HfZrO4 (P-4m2)
functional: hybrid DFT (HSE06)
computed smallest direct gap: 5.991 eV

rock-salt CaS (Fm-3m), 3 GPa
functional: GW (G0W0@LDA)
computed smallest direct gap: 4.978 eV
observed: CaS (NaCl structure, Fm-3m) at ambient pressure: smallest direct gap 5.34 eV (2 K, at X)

β-Si3N4 (P63/m), +1.5% strain applied along the [0001] axis
functional: HSE06@PBE
computed smallest direct gap: 5.806 eV
observed: unstrained Si3N4 (Fd-3m): band gap 5.05 eV

Si3GeSn2 (I-4m2)
functional: HSE06@PBE
computed smallest direct gap: 0.806 eV